Computed values

layered lithium niobite, [112̄0] axis strained uniaxially by -3% by r²SCANh -> calculated bandgap 2.19 eV
LuScIn₄S₈ (space group No. 12), -1% isotropic strain within the (010) plane by optB88-vdW -> density of states within about 0.4 eV of the Fermi energy 0.389 states/eV per atom
NbSi2 (space group Cmcm) by rev-vdW-DF2 -> cell volume per atom 15.2 A^3/atom [measured: NbSi2 (P6222): volume = 14.60 Å³/atom (diffraction)]
Ge₄SF₆ (space group No. 146), 1.5 GPa by r²SCAN+D3(BJ) -> lattice parameter a 8.285 Å, c lattice constant 9.105 Å, theoretical density 4.018 g/cm³, average nearest-neighbor distance 1.927 Å, minimum first-shell coordination distance d_min of Ge 1.828 Å, maximum first-shell bond length around germanium 2.029 Å